First-principles data

RhPd$_4$ [R$\bar{3}$m, no. 166], neutral Pd vacancy (next to 9 Pd and 3 Rh), 35-atom cell
functional: PBEsol
density of states within about 0.4 eV of the Fermi level: 1.636 states/eV per atom

SrAu$_2$ZnGa [I$\bar{4}$m2, no. 119], In-on-Ga substitution, 1 in 5
functional: OFR2
remark: doubtful: it includes the strain energy of another functional's geometry
substitution energy: 0.09 eV

Sc$_2$PtPd, thin film exposing the (110) face, about 9 Å thick
functional: HISS+SOC
computed band gap: 0.00 eV

HfTi$_3$Br$_{10}$I$_2$ [Cm, no. 8]
functional: r2SCAN
remark: doubtful
computed band gap: 0.00 eV

Y$_5$Sc$_3$ [P4mm, no. 99], neutral Sc on the Y site (site 2 of 4), 32-atom cell
functional: HSE06
density of states within about 0.4 eV of the Fermi level: 1.470 states/eV per atom

ZrSSe [Pmn21], sheet, 1 layer
functional: r2SCAN+D3(BJ)
cleavage energy: 0.32 J/m2

ZrRu$_3$C [Pm$\bar{3}$m, no. 221], Mo-on-Zr substitution, 1 in 8
functional: HSE06
substitution energy: 3.66 eV

SrScCuTe$_3$ [Cmcm, no. 63]
functional: WC
remark: doubtful: it includes the strain energy of another functional's geometry
formation energy: -1.12 eV/atom

LiZn$_2$GaSe$_4$ [I$\bar{4}$2m, no. 121], Ti-on-Ga substitution, 1 in 4
functional: MACE-MPA-0 (machine-learned potential)
substitution energy: -0.40 eV

antiperovskite Ni$_3$ZnC, Ga-on-Zn substitution, 1 in 8
functional: TM
density of states within about 0.4 eV of the Fermi level: 0.677 states/eV per atom

HfBi$_3$ [Cmcm, no. 63]
functional: r2SCAN
volume: 28.1 Å³/atom

Ti3Al [I4/mmm], neutral Al vacancy, 36-atom cell
functional: HISS
density of states within about 0.4 eV of the Fermi level: 0.642 states/eV per atom

Ni3Au2CuSn6 [P-31m], (10-10) surface, 12.2 Å film
functional: r2SCAN+rVV10
work function: 4.67 eV

Ca$_2$MgRh$_2$ [C2/m, no. 12]
functional: r2SCAN
elastic Debye temperature: 293.8 K

Pd$_3$NiS$_4$ [P4$_2$/m, no. 84], neutral Ni vacancy, 32-atom cell, from the pure elements
functional: SevenNet-l3i5 (machine-learned potential)
formation energy: 1.56 eV

Hf$_2$Cr$_3$Al [R$\bar{3}$m, no. 166], Zn-on-Al substitution, 1 in 4
functional: r2SCAN+SOC
density of states within about 0.4 eV of the Fermi level: 1.043 states/eV per atom

Hf3Cu [P4/mmm]
functional: rVV10
remark: doubtful: it includes the strain energy of another functional's geometry
formation energy: -0.08 eV/atom

GaS (gallium monosulfide) [R$\bar{3}$m, no. 166]
functional: LDA
computed widest gap near the Fermi level: 1.382 eV
computed gap between filled and empty levels: 1.382 eV
experimental value: GaS (3-layer polytype, R-3m): band gap = 2.55 eV (film, room-temperature photoluminescence)

Ni$_6$CuAl$_5$ [C2/m, no. 12], Rh-on-Ni substitution (next to 7 Al, 1 Cu and 6 Ni), 1 in 12
functional: r2SCAN
density of states within about 0.4 eV of the Fermi level: 0.508 states/eV per atom

NbCoB2 [Pnma], (010) surface, 7.9 Å film
functional: HISS
remark: doubtful: it includes the strain energy of another functional's geometry
surface energy: 3.71 J/m2

Hf$_2$RuSi$_2$ [P4/mbm, no. 127]
functional: LAK
density of states within about 0.4 eV of the Fermi level: 0.365 states/eV per atom

ZnTa2O6 [P42/mnm], Ni substituting for Zn, 1 in 4
functional: RS-DDH
computed widest gap near the Fermi level: 4.773 eV
computed gap between filled and empty levels: 4.773 eV
net spin moment of the cell: 2 μB
largest spin moment on one atom: 1.752 μB
experimental value: undoped ZnTa2O6 (Pbcn): band gap = 4.36 eV

Sn5Ge7 [P3], Bi substituting for Sn (next to 1 Ge and 3 Sn), 1 in 15
functional: HSE06
density of states within about 0.4 eV of the Fermi level: 0.165 states/eV per atom

TiO (titanium(II) oxide) [P$\bar{6}$2m, no. 189], Ga-on-Ti substitution (6-fold site), 1 in 18
functional: BEEF-vdW
density of states within about 0.4 eV of the Fermi level: 0.209 states/eV per atom

Ba$_2$GeBi$_2$(010) surface [C2/m, no. 12], 9.2 Å film
functional: r2SCAN+SOC
remark: doubtful: it includes the strain energy of another functional's geometry
surface energy: 0.49 J/m2

FeMn$_4$CoPt$_4$ [Amm2, no. 38]
functional: PBEsol
density of states within about 0.4 eV of the Fermi level: 1.080 states/eV per atom
spin polarisation near the Fermi level: 27.42 %
largest spin moment on one atom: 3.597 μB
energy of mixing from FeCo5Pt4 and FeMn5Pt4 in the Amm2 structure: 29.50 meV/atom

YRhGa [Pnma, no. 62]
functional: HSE06
density of states within about 0.4 eV of the Fermi level: 0.488 states/eV per atom

In$_4$GaAs$_4$Sb(100) surface [Imm2, no. 44], 8.6 Å film
functional: HSE06
electron affinity: 3.84 eV

CaLaSe$_2$(001) surface [I4$_1$/amd, no. 141], 11.9 Å film
functional: r2SCAN+SOC
remark: doubtful
work function: 2.15 eV

CV$_2$(110) surface [Pbcn, no. 60], 7.1 Å film
functional: r2SCAN
surface energy: 3.29 J/m2

Pt2CuAl [P4/mmm], Mn substituting for Cu, 25% Mn
functional: PBEsol+DMFT
largest lasting moment of a d shell in the paramagnet: 3.773 μB
largest instantaneous moment of a d shell: 3.901 μB

PuSbTe(100) surface [P4/nmm, no. 129], 10.7 Å film
functional: r2SCAN
work function: 4.18 eV